Simulation summary

| crystal | space group | method | remark | E_f [eV/atom] | experimental value |
|---|---|---|---|---|---|
| TaV2N3 | P-6m2 | rev-vdW-DF2 | - | -1.40 | - |
| Pb₄S₂SeTe | Pm | DFT (LDA) | - | -0.49 | - |
| W₂Sn₂S₃Se₅ | P3m1 | PBE+D3(BJ) | - | -0.32 | - |
| SnBiSbSe₄ | I4̄m2 | WC | doubtful: it includes the strain energy of another functional's geometry | -0.26 | - |
| KO₃Cl | Pnma | DFT-r2SCAN | doubtful: it includes the strain energy of another functional's geometry | -0.83 | KO3Cl (P21/m): formation enthalpy = -397.7 kJ/mol, or -0.8244 eV/atom (298.15 K, National Bureau of Standards evaluation of thermochemical measurements) |
| Pt₂Co₂₁B₆ | Fm3̄m | MACE-MPA-0 (machine-learned potential) | - | -0.16 | - |
| TiIrSi₄ | R3̄m | PET-OMat-S (machine-learned potential) | - | -0.38 | - |
| In₃Na₅O₄ | C2/m | DFT-PBEsol | - | -0.98 | - |